Simulation summary

At the HSE12 level, Ir3RhAl4 intermetallic (#139) shows a theoretical VBM–CBM gap of 0.0 eV.
According to DFT (PBEsol), the neutral Sb self-interstitial in Ga3Al3As4Sb2 (#156) (48-atom cell, from the pure elements) (remark: doubtful) has a ΔEf of 3.3 eV.
At the DFT (PBEsol) level, the neutral Au self-interstitial in strontium gold germanide Sr2Au2Ge3 (#11) (28-atom cell, from the pure elements) shows a ΔEf of 1.0 eV.
At the PET-OMat-S (machine-learned potential) level, Ni3AuZn2 intermetallic (#123) shows a mean atomic volume of 13 Å3/atom.
According to r2SCAN meta-GGA, a (110)-oriented surface of zirconium niobium oxide ZrNbO4 (#109) (4.8 Å film) has a workfunction of 3.8 eV.
At the DFT (PBEsol) level, K2NaSbO4 (#82) shows a C33 of 23.68 GPa, a C44 of 12.61 GPa, a Voigt-Reuss-Hill Poisson ratio ν_VRH of 0.373, an aggregate compressional wave velocity VP of 3.405 km/s, a shear sound speed (polycrystalline) of 1.534 km/s and an elastic-constant Debye temperature TD of 195.5 K.
According to HSE03, an ultrathin sheet of magnesium nickel fluoride MgNi3F8 (#166) (2 layers) has a valence band maximum below the vacuum level of 9.5 eV.
According to HSE06 hybrid DFT, ordered Mg0.75Zn0.25InAsSe (#160) has an E_form of -0.8 eV per atom.
According to DD-PBE0, K2ScSbTe4 (#10) has a theoretical VBM–CBM gap of 1.6 eV.
At the r2SCAN meta-GGA level, the titanium nickel germanide Ti4NiGe3 (#140) (remark: doubtful) shows a B0 of 143 GPa.
According to HSE06 hybrid DFT, a neutral Mg-on-Sb antisite in Mg2Pt5Sb (Pbam) (32-atom cell, from the pure elements) (remark: doubtful: it includes the strain energy of another functional's geometry) has a ΔEf of -1.1 eV.
At the DFT (PBEsol) level, La3Zn2 intermetallic (#139) shows a B0 of 37 GPa.
According to HSE06 hybrid DFT, the (100) surface of InGa4As5 (I-4m2) (4.1 Å film) has a theoretical VBM–CBM gap of 2.0 eV. In experiments on Ga0.8In0.2As (alloy, F-43m), the band gap is 1.13 eV (film, 300 K, direct; epitaxial single crystal on (100) GaAs, n = 1e17-1e18 cm-3, electroreflectance).
At the B3PW91 level, Sb substituting for Si in Ag2CdSiS4 (Pmn21) (1 in 4) (remark: doubtful) shows a theoretical maximum gap around the Fermi energy of 1.068 eV. In the lab, undoped Ag2CdSiS4 (Pmn21) shows a band gap of 2.56 eV (powder, diffuse reflectance).
At the HSEsol level, Ti substituting for Al in MnAl12 (Im-3) (1 in 24) shows a near-Fermi-level density of states (DOS, window half-width ≈ 0.4 eV) of 0.296 states/eV per atom.
According to BEEF-vdW, a neutral La vacancy (site 1 of 3) in SrLa3Au4 intermetallic (#123) (32-atom cell) has a near-Fermi-level density of states (DOS, window half-width ≈ 0.4 eV) of 0.876 states/eV per atom.
At the r2SCAN meta-GGA level, the (001) surface of YNiGe2 (Cmcm) (6.2 Å film) shows an average nearest-neighbor distance of 2.523 angstrom, a slab thickness d between the centres of the outermost atoms of 4.419 angstrom and a min. internuclear distance of 2.312 angstrom.
According to r²SCAN+rVV10, a (100)-oriented surface of rubidium sodium nickel oxide RbNa2NiO2 (#139) (9.3 Å film) has a largest atomic spin magnetic moment of 0.861 Bohr magnetons.
According to DFT (PBEsol), a (100)-oriented surface of CaNi2In2 intermetallic (#139) (4.3 Å film) has a surface formation energy of 1.0 J/m².
According to BEEF-vdW, a (110)-oriented surface of ScFeIrRh intermetallic (#216) (6.5 Å film) has a workfunction of 4.4 eV.
At the DFT (PBEsol) level, SrGa5 intermetallic (#191) shows a near-Fermi-level density of states (DOS, window half-width ≈ 0.2 eV) of 0.425 states/eV per atom.
At the r2SCAN meta-GGA level, a neutral In vacancy (next to 1 Ga, 7 In and 5 Mg) in Mg6In8Ga (R-3) (30-atom cell, from the pure elements) (remark: doubtful: it includes the strain energy of another functional's geometry) shows a ΔEf of 0.2 eV.
At the rVV10 level, a neutral Se vacancy (site 3 of 5) in hafnium platinum selenide HfPt4Se10 (#164) (45-atom cell, from the pure elements) shows a ΔEf of 1.7 eV.
According to TM, La12Pd25PtZn8 intermetallic (#221) has a near-Fermi-level density of states (DOS, window half-width ≈ 0.4 eV) of 0.398 states/eV per atom.